Computed values

GeSi5 in Pmm2, #25, boron dopant on a silicon site (site 3 of 7), 5% B substitution | r²SCAN | a-axis length: 3.829 angstrom | lattice constant b: 11.42 angstrom | c-axis length: 5.438 angstrom | mean distance between the dopant and its 4 nearest neighbours: 2.099 angstrom | volume change per atom: -3.524 %
YRu4P12 in Im-3, S substituting for P, 1 in 24 | r²SCAN | a-axis length: 8.058 angstrom | mean distance between the dopant and its 4 nearest neighbours: 2.369 angstrom | volume change per atom: 0.221 %
In3Ga3As4Sb2 in Pmm2, #25 | r²SCAN | a-axis length: 4.266 angstrom | lattice constant b: 4.271 angstrom | c-axis length: 18.20 angstrom
Zr2VFe3 in R-3m | r²SCAN (remark: doubtful) | a-axis length: 5.096 angstrom | c-axis length: 12.30 angstrom
LaCO in C2/m, #12, gadolinium dopant on a lanthanum site, 1 out of 8 | GGA-PBEsol | a-axis length: 6.975 angstrom | lattice constant b: 3.939 angstrom | c-axis length: 7.222 angstrom | mean distance between the dopant and its 4 nearest neighbours: 2.316 angstrom | volume change per atom: -1.856 %
AgCr4MnSe8 in I-4m2, Sb substituting for Se (next to 3 Cr and 1 Mn), 1 in 16 | r²SCAN | a-axis length: 7.563 angstrom | c-axis length: 10.70 angstrom | mean distance between the dopant and its 4 nearest neighbours: 2.726 angstrom | volume change per atom: 1.038 %
SrCaCu2F8 in I-4 | r²SCAN | a-axis length: 5.538 angstrom | c-axis length: 10.55 angstrom
indium gallium nitride (InGa6N7) in R3, #146, carbon dopant on a nitrogen site (site 1 of 3), 1 out of 14 | r²SCAN | a-axis length: 8.608 angstrom | c-axis length: 7.901 angstrom | mean distance between the dopant and its 4 nearest neighbours: 2.025 angstrom | volume change per atom: 0.904 %
ordered GeSe0.5Te0.5 in Pmc2_1, #26 | r²SCAN+rVV10 | a-axis length: 3.985 angstrom | lattice constant b: 4.590 angstrom | c-axis length: 11.45 angstrom | theoretical density: 5.582 g/cm3 | mean NN distance: 2.600 angstrom | mean interlayer spacing ⟨d⟩: 5.722 angstrom
intermetallic La2Au3Ga5 in P-4m2, #115 | r²SCAN | a-axis length: 4.348 angstrom | c-axis length: 11.11 angstrom
silver copper tin selenide (Ag2CuSnSe4) in I-4, #82 | r²SCAN | a-axis length: 5.962 angstrom | c-axis length: 11.47 angstrom | theoretical density: 5.816 g/cm3 | mean NN distance: 2.470 angstrom | smallest interatomic separation: 2.387 angstrom
In5Ga3Te2Se6 in P1, #1 | r²SCAN+D3(BJ) | a-axis length: 4.005 angstrom | lattice constant b: 8.753 angstrom | c-axis length: 13.82 angstrom
cinnabar-type mercury(II) oxide, cadmium dopant on a mercury site, 1 out of 12 | HSE06+D3 | a-axis length: 3.646 angstrom | c-axis length: 8.805 angstrom | mean distance between the dopant and its 2 nearest neighbours: 2.137 angstrom | volume change per atom: -3.003 %
Al2NP in P3m1, #156, selenium dopant on a phosphorus site (site 2 of 2), 1 out of 8 | r²SCAN | a-axis length: 3.488 angstrom | c-axis length: 11.45 angstrom | mean distance between the dopant and its 4 nearest neighbours: 2.427 angstrom | volume change per atom: 0.424 %
PdSi15O32 in P1, #1 | r²SCAN | a-axis length: 9.466 angstrom | lattice constant b: 9.806 angstrom | c-axis length: 9.894 angstrom
intermetallic Ru7Rh5 in P-6m2, #187 | GGA-PBEsol | a-axis length: 2.693 angstrom | c-axis length: 25.61 angstrom
elpasolite Rb2NaCuF6, silver dopant on a copper site, 1 out of 4 | r²SCAN | a-axis length: 8.418 angstrom | mean distance between the dopant and its 6 nearest neighbours: 2.058 angstrom | volume change per atom: 2.640 %
Ba2Au4Ga3Sn in C222 | r²SCAN | a-axis length: 6.700 angstrom | lattice constant b: 6.721 angstrom | c-axis length: 10.53 angstrom
hafnium zirconium tin selenide (HfZr2SnSe8) in P-3m1, #164 | r²SCAN+D3(BJ) | a-axis length: 3.791 angstrom | c-axis length: 24.75 angstrom
calcium manganese fluoride (CaMnF6) in Fm-3m, #225, gallium dopant on a manganese site, 1 out of 4 | r²SCAN | a-axis length: 8.146 angstrom | volume change per atom: 1.426 %
gold monoiodide in Cmcm, #63 | r²SCAN+D3(BJ) | a-axis length: 6.764 angstrom | lattice constant b: 7.068 angstrom | c-axis length: 5.677 angstrom
ZnInGa3 in P1 | r²SCAN | a-axis length: 4.099 angstrom | lattice constant b: 4.103 angstrom | c-axis length: 6.468 angstrom
SnSi2As4 in P-42m, #111 | r²SCAN | a-axis length: 5.405 angstrom | c-axis length: 5.717 angstrom
intermetallic Ti3InAl2 in P4/mmm, #123 | r²SCAN | a-axis length: 2.883 angstrom | c-axis length: 12.28 angstrom | theoretical density: 5.084 g/cm3 | mean NN distance: 2.819 angstrom | smallest interatomic separation: 2.801 angstrom
MoPAs in C2/m, #12 | r²SCAN | a-axis length: 8.802 angstrom | lattice constant b: 3.259 angstrom | c-axis length: 7.608 angstrom | theoretical density: 7.105 g/cm3 | mean NN distance: 2.441 angstrom | interaxial angle β in the conventional cell: 120.2 °
InSnSb in P63mc, Mg substituting for In, 25% Mg | r²SCAN | a-axis length: 4.292 angstrom | c-axis length: 11.08 angstrom | mean distance between the dopant and its 6 nearest neighbours: 3.072 angstrom | volume change per atom: -1.559 %
indium(III) oxide in R-3, #148 | HSE | a-axis length: 5.536 angstrom | c-axis length: 15.16 angstrom | theoretical density: 6.875 g/cm3 | mean NN distance: 2.115 angstrom | smallest interatomic separation: 2.099 angstrom [measured: In2O3 (bixbyite, Ia-3): density = 7.12 g/cm³ (theoretical density from X-ray cell)]
PtBiSe in P213 | r²SCAN | a-axis length: 6.505 angstrom | theoretical density: 11.65 g/cm3 | mean NN distance: 2.683 angstrom | smallest interatomic separation: 2.648 angstrom [measured: a = 6.42 Å]
BaAuGe in P213, Pt substituting for Au, 12.5% Pt | r²SCAN | a-axis length: 6.921 angstrom | mean distance between the dopant and its 3 nearest neighbours: 2.417 angstrom | volume change per atom: -0.780 %
LaYGeSe in R3m, #160 | r²SCAN | a-axis length: 4.266 angstrom | c-axis length: 21.01 angstrom
CaGeO3 wollastonite in P-1, Ag substituting for Ca (site 3 of 3), 1 in 6 | r²SCAN | a-axis length: 7.287 angstrom | lattice constant b: 7.540 angstrom | c-axis length: 8.078 angstrom | mean distance between the dopant and its 6 nearest neighbours: 2.379 angstrom | volume change per atom: -0.538 %
1T-hafnium disulphide, zinc dopant on a hafnium site, 1 out of 9 | r²SCAN+D3(BJ) | a-axis length: 3.627 angstrom | c-axis length: 5.710 angstrom | mean distance between the dopant and its 6 nearest neighbours: 2.536 angstrom | volume change per atom: -3.001 %